rhombohedral Sc6TeO12 (R-3, No. 148) was studied in r²SCAN (remark: doubtful: two programs disagree under PBEsol), where its absorption index k at 193 nm equals 0.996.
Within GGA-PBEsol, Co2Sn3 (P-4c2) (-2% biaxial strain in the (001) plane) is found to have a DOS near EF (about ±0.4 eV) of 0.743 states/eV per atom and a ⟨σ∥⟩ (tension positive) of -4.220 GPa.
Within r²SCAN, rhombohedral Ga2Al2B3P7 (R3m, No. 160) is found to have a directionally averaged hole effective mass (harmonic mean) of 0.343 m_e.
RuPtAgAl (F-43m) was studied in r²SCAN (remark: doubtful; without LO-TO splitting), where its highest optical phonon frequency at Γ equals 219 1/cm.
Within HSE, BaCaPb (P4/nmm) (remark: doubtful) is found to have a directionally averaged hole effective mass (harmonic mean) of 0.467 m_e.
Within GGA-PBEsol, monoclinic K3AsP2 (C2/c, No. 15) (-0.8% [100] uniaxial strain) is found to have a computed smallest valence-to-conduction band gap at the same k-point of 0.521 eV.
Within PET-OMat-S (machine-learned potential), tetragonal CoNi12Ag3 (P4/mmm, No. 123) is found to have an atomic volume of 12.0 Å³/atom.
tetragonal Ti4NO (I4_1md, No. 109) was studied in vdW-DF2, where its atomic volume equals 13.0 Å³/atom.
tetragonal FePt2Ni (P4/mmm, No. 123) (biaxial ε∥ = -1.5%, (001) plane) was studied in EAM (force field), where its atomic volume equals 12.7 Å³/atom.
monoclinic Y6P2SbAs3 (Cm, No. 8) was studied in r²SCAN, where its enthalpy of formation equals -1.76 eV atom⁻¹.
tetragonal Co4NiSi5 (P4/m, No. 83) was studied in PBEsol+SOC, where its net magnetic moment μ equals 0.05 μ_B/atom.
Within PET-OMAD-S (machine-learned potential), CaC2 (I4/mmm) (-3.6% biaxial strain in the (110) plane, other dimensions held) is found to have a strain energy Es of 28.42 meV per atom and a ⟨σ∥⟩ (tension positive) of -9.055 GPa.
Within r²SCAN, cubic CaY2O4 (Fd-3m, No. 227) is found to have a G_VRH of 49.53 GPa, an isotropic Young's modulus in the Voigt–Reuss–Hill (VRH) scheme of 130.7 GPa, a stiffness matrix element C11 of 166.9 GPa, a stiffness matrix element C12 of 97.15 GPa and a stiffness matrix element C44 of 62.67 GPa.
orthorhombic SrCuO2 (+2% [010] uniaxial strain) was studied in r2SCAN+rVV10, where its net magnetic moment μ equals 0.25 μ_B/atom.
trigonal Pt3CuAl2 (P3m1, No. 156) was studied in MACE-MPA-0 (machine-learned potential), where its softest optical mode frequency at q = 0 (negative if unstable) equals 40.68 1/cm.
Within r2SCAN+D4, triclinic C9H5N (P-1, No. 2) is found to have an atomic volume of 11.0 Å³/atom. In experiments on it, the volume is 11.28 Å³/atom (120 K, diffraction).
CaBi2Ta2O9 (I4/mmm) was studied in r²SCAN, where its computed smallest valence-to-conduction band gap at the same k-point equals 3.153 eV.
C5H4N2S2 (P21/m) was studied in HSE12s, where its computed bandgap energy equals 1.55 eV.
Within GGA-PBEsol, PtCo3Pd (Imm2) (on the lattice of FeCo3Pd) is found to have a DOS near EF (about ±0.2 eV) of 0.957 states/eV per atom, a spin polarization ratio near the Fermi energy of -60.91 % and a maximum local spin moment of 1.764 μB.
cubic SrAu4Sn (F-43m, No. 216) was studied in r²SCAN, where its enthalpy of formation equals -0.41 eV atom⁻¹.
trigonal RbMgCrCl6 (P312, No. 149) (in the RbMgCrBr6 lattice) was studied in HSE, where its ⟨dNN⟩ equals 2.558 Å and its ⟨d⟩ from the Cl site to its 2 NNs equals 2.498 Å.
Within r²SCAN, rhombohedral Sc2Pd4ZnIn (R-3m, No. 166) (biaxial ε∥ = -0.75%, (11-20) plane) is found to have an ε⊥ (normal to the (11-20) plane) of 0.736 %.
Within DFT-LDA, Sn3Si5C8 (P3m1) (at 0.5 GPa) is found to have a DOS near EF (about ±0.4 eV) of 0.186 states/eV per atom.
rhombohedral NaBrF2 (R-3m, No. 166) was studied in PBEsol+D3, where its atomic volume equals 18.0 Å³/atom.